First-principles data

Within HISS, Al3CoPt2 (P4/mmm, tetragonal) (+1.5% [110] uniaxial strain, lateral dimensions fixed) is found to have a calculated Eg of 0.0 eV.
Within LDA, YAgS2 (P-421m) is found to have a hole effective mass (harmonic mean over directions) of 0.612 mₑ.
BiCuO4 (Cmmm) (+1% biaxial strain in the (001) plane) was studied in PBEsol+DMFT, where its largest persistent d-electron local moment in the paramagnet equals 0.339 μ_B, its instantaneous d-shell moment (maximum over sites) equals 0.991 μ_B and its QP mass enhancement equals 1.539.
Within PBE0, Cl2LiO4Sb3 (Amm2, orthorhombic) (biaxial ε∥ = +3%, (100) plane) is found to have a calculated direct gap Eg,dir of 4.098 eV, a strain energy of 10.91 meV per atom and a mean biaxial stress (tension positive) of 3.219 GPa.
BrF2K3 (Immm, orthorhombic) (+4.5% [100] uniaxial strain, lateral dimensions fixed) was studied in r²SCAN+rVV10, where its strain energy equals 4.691 meV per atom and its uniaxial tensile stress (negative in compression) equals 1.297 GPa.
InGaAlBN4 (I-4) was studied in HISS, where its volume equals 10 A^3/atom.
ScBiS2 (C2/c) (-1.6% uniaxial strain along [010]) was studied in MACE-MPA-0 (machine-learned potential) (remark: without LO-TO splitting), where its top zone-centre optical mode equals 329 1/cm.
Bi2GeSTe3 (R3m, rhombohedral) was studied in rVV10, where its volume equals 32 A^3/atom.
Within GGA-PBEsol, B5N3Sb2 (Imm2, orthorhombic) is found to have a volume of 11 A^3/atom.
AlB4Hf (P6/mmm, hexagonal) (m/n superlattice, m = 1, n = 1) was studied in MN12-L, where its D(E) averaged from about 0.4 eV below to about 0.4 eV above EF equals 0.172 states/eV per atom.
Within r²SCAN, CaMgRb2Sb2 (P-4m2, tetragonal) (remark: without LO-TO splitting) is found to have a top zone-centre optical mode of 221 1/cm.
CdI2-type NiO2 was studied in RS-DDH, where its calculated direct gap Eg,dir equals 2.543 eV.
Within rVV10, S3Se3SnW2 (Cm, monoclinic) (biaxial ε∥ = +0.8%, (001) plane) is found to have a strain energy of 0.807 meV per atom and a mean biaxial stress (tension positive) of 0.711 GPa.
Within HSE03, NbVO5 (Ama2) (remark: doubtful) is found to have a hole effective mass (harmonic mean over directions) of 3.028 mₑ.
Within RPA@r²SCAN, B2HfIr2 (I4/mmm, tetragonal) is found to have a formation enthalpy of -0.7 eV/atom.
SnGe3SeTe3 (Pm) (-0.5% biaxial strain in the (001) plane) was studied in r²SCAN+rVV10, where its volume equals 28 A^3/atom.
GeSc4STe6 (P-3m1) was studied in r²SCAN+rVV10 (remark: doubtful: the gap is so narrow that the bands may be inverted), where its electron band mass equals 0.80 mₑ.
chalcopyrite GeP2Zn (biaxial ε∥ = +1%, (110) plane) was studied in vdW-DF2, where its lowest zone-centre optic mode frequency (negative when imaginary) equals 91.22 1/cm.
Within r²SCAN, W3Zn2CdGe6 (Fmmm) is found to have a D(E) averaged from about 0.4 eV below to about 0.4 eV above EF of 0.574 states/eV per atom.
SSb3Sc4 (Cmmm, orthorhombic) was studied in MACE-MPA-0 (machine-learned potential), where its G_Hill equals 42.13 GPa, its E_VRH equals 103.6 GPa, its Poisson's ratio (Voigt–Reuss–Hill average) equals 0.230, its longitudinal sound velocity vl (polycrystalline) equals 4.877 km s⁻¹, its aggregate shear-wave velocity VS equals 2.889 km s⁻¹ and its θD^el equals 331.5 K.
Within GGA-PBEsol, SrZnAsF (P4/nmm) (on the lattice of BaZnAsF) (remark: without LO-TO splitting) is found to have a top zone-centre optical mode of 256 1/cm.
Within LDA, Mg2ScCu (P4mm) is found to have a volume of 18 A^3/atom.
Br5CaClRe (P1, triclinic) was studied in rVV10 (remark: not the ground state; doubtful), where its electron band mass equals 1.54 mₑ.
Within PET-OMat-S (machine-learned potential), Ca3S2Te (P-3m1, trigonal) (biaxial ε∥ = -0.75%, (0001) plane) is found to have a volume of 26 A^3/atom.
Within GGA-PBEsol, ordered Ga0.25Sc0.25Al0.5N (Cm, monoclinic) is found to have a static dielectric constant ε0 of 32.
Within MACE-MPA-0 (machine-learned potential), AuCu2Pd6Zn3 (Cmmm, orthorhombic) is found to have a bulk modulus of 140 GPa.
Within optB86b-vdW, ordered ZnS0.25Se0.75 (P3m1, trigonal) (biaxial ε∥ = -1.5%, (0001) plane) is found to have a strain energy of 4.186 meV per atom and a mean biaxial stress (tension positive) of -2.011 GPa.
Ge2N2O (Cmc21, orthorhombic) was studied in PET-MAD-S 1.6 (machine-learned potential), where its volume equals 14 A^3/atom. Experiment gives it a volume of 13.68 Å³/atom (diffraction).
Si2TaTi (Pmn21, orthorhombic) was studied in GGA-PBEsol, where its θD^el equals 490.6 K.
Ba2Cu2STe2 (C2/m) was studied in PET-OMAD-S (machine-learned potential), where its θD^el equals 178.9 K.
Ca2SF2 (P-3m1) (+1.5% shear strain between [0001] and [1-100]) was studied in AM05, where its strain energy equals 0.603 meV per atom and its shear stress component equals 0.746 GPa.
Within r²SCAN, Ga2AlPAs2 (P3m1) (-0.75% biaxial strain in the (0001) plane) is found to have an ε⊥ (normal to the (0001) plane) of 0.347 %.